We ran DFT (PBE) on IrCuGa6 in P-6m2 and found that its DOS within ~0.2 eV of EF is 0.391 states/eV per atom.
When ordered RuGe0.5Si0.5 in P21 is calculated with optB86b-vdW (remark: doubtful: the gap is so narrow that the bands may be crossed or inverted), the calculated direct band gap is 0.273 eV. Experimentally, RuGe0.5Si0.5 (alloy, P213) has a band gap of 0.2 eV (electrical transport).
When monoclinic gallium(III) selenide is calculated with GLLB-SC, the calculated band gap is 2.01 eV. In the lab, it shows a band gap of 1.96 eV (β, 300 K, indirect, electroabsorption).
We ran r2SCAN meta-GGA on CoPdNiSi6 in Imm2 (-0.8% uniaxial strain parallel to [010]) and found that its maximum distance from Ni to its first-shell neighbors is 2.345 angstrom and its avg. transverse strain εT is 0.323 %.